Simulation summary

Task: estimate the HSE06@PBE result for B2CSe (space group #160).
Answer: calculated direct band gap 3.941 eV

Q: What does rev-vdW-DF2 give for a sheet of Sn2Ge2S4TeSe3 (remark: doubtful: it includes the strain energy of another functional's geometry)?
A: The ΔE_mix vs. isostructural 2D SnGeS2Se2 and 2D SnGeS2Te2 is 17.97 meV per atom.

Q: What does LDA give for CoRh (space group #187)?
A: The D(E) averaged from about 0.2 eV below to about 0.2 eV above E_F is 1.493 states/eV per atom, the average Fermi velocity is 2.992 10⁵ m/s, the degree of spin polarisation around E_F is 11.05 % and the max. atomic spin moment m_s is 1.671 μ_B.

Task: estimate the r2SCAN result for FeZr6Te2 (space group #157).
Answer: cell parameter a 7.809 Å and c 3.604 Å

Q: What does HSEsol give for V2TiHfO8 (space group #6)?
A: The net magnetic moment μ is 0.17 μB/atom.

Task: estimate the PBE result for the (10-10) face of Ga6AsP2Sb3 (space group #157) (film 18.7 angstroms in thickness).
Answer: E_surf 0.32 J/m²

Task: estimate the PBEsol result for a Mg_Sn center in Si2GeSn (space group #156) (doped with 11.1% magnesium).
Answer: D(E) averaged from about 0.4 eV below to about 0.4 eV above E_F 0.132 states/eV per atom

Task: estimate the LDA result for a Sb_S center (site 3 of 3) in MoTiS3Se (space group #156) (1/12 substitution).
Answer: energy of substitution 2.20 eV

Q: What does PBE give for a v_O^{0} center (next to 1 Ga and 3 Sc) in Ga2InScO6 (space group #164) (30 atoms per supercell)?
A: The calculated largest energy gap near the Fermi level is 0.834 eV and the calculated electronic gap between occupied and empty levels is 0.834 eV.

As measured, Mo2C (phase not stated) has a work function of 4.74 eV.
Task: estimate the PBEsol result for the (010) surface of Mo2C (space group Pbcn) (9.0 Å film).
Answer: WF 4.23 eV

Task: estimate the PBE result for the (001) face of rock salt indium nitride (space group #225) (film 13.9 angstroms in thickness) (remark: doubtful).
Answer: D(E) averaged from about 0.2 eV below to about 0.2 eV above E_F 0.050 states/eV per atom

Q: What does PBEsol give for the (110) surface of 3C-SiC (space group F-43m) (4.6 Å film, hydrogen-capped)?
A: The surface energy referenced to the bulk and molecular H2 is -0.060 J/m².

In experiments on CdS (P63mc), the ionisation energy is 7.21 eV.
Task: estimate the PBE result for the (11-20) face of wurtzite cadmium sulfide (film 8.4 angstroms in thickness).
Answer: E_vac − E_VBM 6.12 eV

Q: What does PBEsol give for a Te_Sb center (site 2 of 5) in Ga4In2PSb5 (space group #6) (1/10 substitution)?
A: The D(E) averaged from about 0.4 eV below to about 0.4 eV above E_F is 0.120 states/eV per atom.

Q: What does r2SCAN give for SnGe2SiO8 (space group #47)?
A: The shear modulus (VRH average) is 141.8 GPa, the Young's modulus (Voigt–Reuss–Hill average) is 360.4 GPa, the Poisson's ratio (Voigt–Reuss–Hill average) is 0.270, the longitudinal sound speed in the polycrystalline material is 8.671 km/s, the speed of sound (shear waves, polycrystal) is 4.864 km/s and the elastic Debye temperature θ_D is 755.8 K.

Measurements on TiO2 (P42/mnm) find an ionisation energy of 7.57 eV (single crystal, (001) face, UPS work function plus XPS valence-band edge).
Task: estimate the LDA result for the (001) face of titanium dioxide-B (film 6.3 angstroms in thickness).
Answer: E_vac − E_VBM 7.24 eV